Task: estimate the PBE+rVV10L result for AlCu (No. 123).
Answer: density of states within about 0.2 eV of the Fermi level 0.310 states/eV per atom

Task: estimate the HSEsol result for NaYbSe2 (R-3m) (remark: 4f levels left out).
Answer: calculated band gap 2.73 eV
In the lab, it shows a band gap of 1.9 eV (optical absorption).

Q: What does GW (G0W0@PBE) give for alpha-quartz O$_2$Si?
A: The calculated band gap is 9.02 eV.
When it is measured, the band gap is 9.0 eV (quartz, approximate).

Task: estimate the PET-MAD-S 1.6 (machine-learned potential) result for Sc2AgTiN4 (P-6m2).
Answer: formation energy -1.23 eV/atom

Q: What does PET-OMAD-S (machine-learned potential) give for HfO2 (P42/nmc) (-3% biaxial strain in the (001) plane, other dimensions held) (remark: without LO-TO splitting)?
A: The highest zone-center phonon frequency is 720 cm-1.
As measured, unstrained HfO2 (P21/c) has a highest zone-centre phonon of 773 cm⁻¹ (Raman scattering).

Task: estimate the DFT-LDA result for CaCuO$_2$ (No. 63).
Answer: volume 11.9 Å³/atom

Q: What does PBE+D3(BJ) give for ordered In$_{0.75}$Ga$_{0.25}$Te$_{0.5}$Se$_{0.5}$ (No. 156) (+1% uniaxial strain along [1-100])?
A: The energy relative to the unstrained cell is 0.422 meV/atom and the uniaxial stress, positive in tension is 0.541 GPa.

Task: estimate the MACE-MPA-0 (machine-learned potential) result for CoPtPd2Si4 (Pm) (+0.75% uniaxial strain along [001]).
Answer: volume 14.1 Å³/atom